Simulation summary

We ran rev-vdW-DF2 on Pt2Ti2MoWS12 (C2) (on the lattice of Pt2Sn2MoWS12) and found that its D(E) averaged from about 0.4 eV below to about 0.4 eV above EF is 0.442 states/eV per atom, its degree of spin polarisation around EF is 0.23 % and its maximum local spin moment is 1.737 Bohr magnetons.

We ran r2SCAN+D3(BJ) on C2Br3N (Cmc2_1) (under 3 GPa) and found that its V/N is 19.8 A^3/atom.

When ordered BeS0.5Se0.5 (I-42d) (-2% biaxial strain parallel to (100)) is calculated with r²SCAN, the hole effective mass (harmonic mean over directions) is 0.480 mₑ, the strain-induced change in total energy is 6.796 meV/atom and the mean biaxial stress (tension positive) is -3.470 GPa.

We ran PBEsol on B2 HfRu (Pm-3m) and found that its V/N is 16.4 A^3/atom. As measured, it has a volume of 16.90 Å³/atom (diffraction).

We ran LDA on V2CrIr9 (P4/mmm) and found that its net magnetic moment μ is 0.12 μB/atom.

When Mn2Pd3Ni (C2/m) (-2.4% axial strain along [010] at fixed cross-section) is calculated with PBEsol, the calculated E_gap is 0.00 eV.

We ran r²SCAN on V2CO (P6_3/mmc) and found that its V/N is 9.1 A^3/atom.

We ran PET-OMAD-S (machine-learned potential) on Sn5Mg2Se3Te4 (Imm2) (remark: without LO-TO splitting) and found that its top zone-centre optical mode is 233 cm⁻¹.

When barium hexafluoroiridate(IV) (BaIrF6) (R-3m) is calculated with r²SCAN, the V/N is 14.7 A^3/atom. Measurements on BaIrF6 (R-3) find a volume of 14.38 Å³/atom (293 K, diffraction).

We ran r²SCAN on Pb4SSeTe2 (P2/m) and found that its calculated E_gap is 0.85 eV.

When Mn2CoSn3 (Cmmm) is calculated with r²SCAN (remark: doubtful), the formation energy per atom is -0.07 eV atom⁻¹.

When MgY2Ni9 (R3m) (+1.5% biaxial strain in the (10-10) plane, other dimensions held) is calculated with PBEsol, the net magnetic moment μ is 0.14 μB/atom.